Calculated properties

crystal & space group & case & theory & remark & volume per atom [Å^3/atom] & experimental value \\
\hline
CsRb3H4 & Pm-3m & +0.75% uniaxial strain along [110] & PET-OMat-S+D3(BJ) (machine-learned potential) & - & 27.8 & - \\
MgAgAs-type ErNiSb & - & - & PBEsol & - & 20.4 & volume = 20.55 Å³/atom (diffraction) \\
Ti2CuAl & #65 & - & MACE-MPA-0 (machine-learned potential) & - & 15.3 & - \\
Mg2ZrGeN4 & #8 & - & PBEsol & - & 15.2 & - \\
half-Heusler yttrium platinum bismuth & - & - & LDA & - & 23.8 & - \\
In3As2Sb & #156 & - & r2SCAN & - & 30.7 & - \\
Ag2InGaS4 & #40 & - & MACE-MPA-0 (machine-learned potential) & - & 23.9 & - \\
MoZrN2 & P-6m2 & - & MACE-MPA-0 (machine-learned potential) & doubtful: it relaxed to a cell whose proportions differ from the given one's by over 8% & 11.2 & - \\
Mn3Ru3AsP2 & P-6 & - & PBEsol & - & 13.3 & - \\
Mg2ZrSnO6 & P4/mmm & - & LDA & - & 12.8 & - \\
alpha-GeS & Pnma & at 2 GPa & r2SCAN & - & 20.5 & GeS (Pnma) at ambient pressure: volume = 20.48 Å³/atom (diffraction) \\
Mo6SnS8 Chevrel phase & - & +0.8% uniaxial strain along [0001] & GFN1-xTB (tight binding) & - & 18.8 & unstrained Mo6SnS8 (R-3): volume = 18.39 Å³/atom (diffraction) \\
InSbNAs & #156 & - & LDA & - & 21.8 & - \\
MgGeO3 & R32 & +1.6% biaxial strain in the (11-20) plane & PBE & - & 10.2 & unstrained MgGeO3 (C2/c): volume = 10.88 Å³/atom (293 K, diffraction) \\
baddeleyite titanium(IV) oxide & - & - & PBEsol & - & 9.6 & volume = 8.68 Å³/atom (diffraction) \\
ZnCuIn4O8 & F-43m & - & PBE & - & 13.1 & - \\
Mo2Co3Pt3 & #47 & - & MACE-MPA-0 (machine-learned potential) & - & 13.8 & - \\
ZnHgSeTe & #160 & - & rSCAN & - & 29.0 & - \\
Cr2MoO9 & #123 & at 2.5 GPa & PET-MAD-S 1.6 (machine-learned potential) & - & 12.2 & - \\
MgCdZn2Se4 & #156 & - & PBE & - & 26.0 & - \\
TiGeO4 & #115 & - & PBE & - & 10.3 & - \\
indium gallium zinc oxide (InGaZnO4) & #160 & - & PET-MAD-S 1.6 (machine-learned potential) & - & 11.6 & - \\
ordered CdS0.375Se0.625 & #12 & - & PET-MAD-S 1.6 (machine-learned potential) & - & 21.9 & - \\
L12 Fe3Pd & - & - & PBEsol & - & 12.3 & volume = 13.91 Å³/atom (diffraction) \\